First-principles data

GeSc2Se4 (space group C2/m, No. 12) by PBEsol => hole effective mass (harmonic mean over directions) 0.501 m0
CdAlSbSe (space group R3m) by PBEsol => hole effective mass (harmonic mean over directions) 0.151 m0, G_Hill 22.07 GPa, Young's modulus (Voigt–Reuss–Hill average) 58.00 GPa, elastic constant C11 85.61 GPa, elastic constant C12 35.97 GPa
β-oxygen (O), -2% biaxial strain parallel to (0001) by TM (remark: doubtful) => hole effective mass (harmonic mean over directions) 4.355 m0
Au2HgS3SeSi (space group Cm, No. 8), in the unit cell of Ag2HgSiS3Se by r2SCAN => hole effective mass (harmonic mean over directions) 0.420 m0, G_Hill 9.74 GPa, Young's modulus (Voigt–Reuss–Hill average) 26.95 GPa, νH 0.384, vL (polycrystal) 2.687 km s⁻¹
Al2Se3 (space group I41md) by r2SCAN => hole effective mass (harmonic mean over directions) 0.629 m0, G_Hill 18.06 GPa, Young's modulus (Voigt–Reuss–Hill average) 44.81 GPa, elastic constant C11 73.54 GPa, elastic constant C12 12.45 GPa
CaHF (calcium hydride fluoride) (space group Pmmn, No. 59) by PBEsol => hole effective mass (harmonic mean over directions) 0.776 m0, median photon energy hν for optical transitions 8.473 eV
Mo2SSe7W2 (space group P3m1, No. 156), +1% biaxial strain parallel to (0001) by GFN1-xTB (tight binding) (remark: doubtful: it relaxed to a cell whose proportions differ from the given one's by over 8%) => hole effective mass (harmonic mean over directions) 0.834 m0, elastic strain energy 2.096 meV/atom, half-trace of the in-plane stress tensor (compression negative) 1.733 GPa
F2LiO4Sb3 (space group Amm2, No. 38) by r2SCAN (remark: doubtful: two programs disagree under PBEsol) => hole effective mass (harmonic mean over directions) 2.184 m0
CsKReBr6 (space group F-43m) by HSE06 (remark: not the ground state) => hole effective mass (harmonic mean over directions) 1.909 m0, largest local magnetic moment (spin contribution) 2.025 μB
B2GaO6Y (space group R-3, No. 148) by r2SCAN => hole effective mass (harmonic mean over directions) 2.191 m0
Cd2S2SeTeZn2 (space group Amm2, No. 38) by r2SCAN => hole effective mass (harmonic mean over directions) 0.301 m0
cadmium silicon phosphide chalcopyrite, -0.75% biaxial strain parallel to (001) by TASK => hole effective mass (harmonic mean over directions) 0.329 m0; vs measured: unstrained CdSiP2 (chalcopyrite, I-42d): hole mass = 0.7 m_e
AsCaGaO (space group P6_3mc, No. 186), [0001], [1-100] shear strain component = +0.75% by r2SCAN => hole effective mass (harmonic mean over directions) 0.235 m0, elastic strain energy 0.109 meV/atom, τ_shear 0.246 GPa
cubic CsPbBr3 (space group Pm-3m), +0.5% uniaxial strain along [110] by r2SCAN => hole effective mass (harmonic mean over directions) 0.178 m0, elastic strain energy 0.042 meV/atom, σ (uniaxial, tension positive) 0.081 GPa; vs measured: unstrained CsPbBr3 (Pnma): hole mass = 0.26 m_e (angle-resolved photoelectron spectroscopy)
LiTcO4 (lithium pertechnetate) (space group Cmcm, No. 63) by mTASK (remark: doubtful) => hole effective mass (harmonic mean over directions) 1.786 m0
CdPb5SeTe5 (space group P3m1, No. 156), in the unit cell of Pb5ZnSeTe5 by TASK => hole effective mass (harmonic mean over directions) 0.288 m0
C20H10N4O2 (space group P-1, No. 2), at p = 3 GPa by r²SCAN+rVV10 => hole effective mass (harmonic mean over directions) 2.406 m0
CaO (space group Pm-3m), at 4 GPa by AM05 => hole effective mass (harmonic mean over directions) 0.688 m0
C14H4Se12 (space group P-1, No. 2), in the unit cell of C14H4S12 by rVV10 => hole effective mass (harmonic mean over directions) 1.094 m0
Ac2AlCrO6 (space group P4/mmm, No. 123) by mTASK (remark: not the ground state) => hole effective mass (harmonic mean over directions) 1.605 m0, largest local magnetic moment (spin contribution) 2.991 μB
CaTa2O6 (calcium metatantalate) (space group C2/m, No. 12) by v2-sregTM (remark: doubtful) => hole effective mass (harmonic mean over directions) 1.403 m0
β′-molybdenum trioxide by PBEsol (remark: doubtful) => hole effective mass (harmonic mean over directions) 2.560 m0
C4H10N2O4 (space group Pccn, No. 56), (010) plane strained biaxially by +2%, remaining dimensions unchanged by HISS (remark: doubtful) => hole effective mass (harmonic mean over directions) 3.003 m0
Cd5MgTe7Zn (space group R3m, No. 160) by LDA => hole effective mass (harmonic mean over directions) 0.182 m0
CrMg3O6 (space group R3, No. 146) by MS2 => hole effective mass (harmonic mean over directions) 1.453 m0
AsCa2I (space group P3m1, No. 156), [0001], [1-100] shear strain component = +3.38% by PBEsol (remark: doubtful) => hole effective mass (harmonic mean over directions) 1.003 m0
Ta2Ni2AlIn (space group P-4m2) by r2SCAN (remark: doubtful) => hole effective mass (harmonic mean over directions) 0.166 m0
GaInNa2S4 (space group Amm2, No. 38) by LAK (remark: doubtful) => hole effective mass (harmonic mean over directions) 1.736 m0
HgIInTe (space group P3m1, No. 156) by LDA => hole effective mass (harmonic mean over directions) 0.239 m0
Ag2Se2SiTe2Zn (space group C2, No. 5) by rMGGAC => hole effective mass (harmonic mean over directions) 0.408 m0
C7H7NO2S4 (space group P2_1/c, No. 14), at p = 3 GPa by rVV10 (remark: doubtful) => hole effective mass (harmonic mean over directions) 4.621 m0
BiNbO4 (bismuth niobate) (space group Cmc2_1, No. 36) by MVS (remark: doubtful) => hole effective mass (harmonic mean over directions) 1.633 m0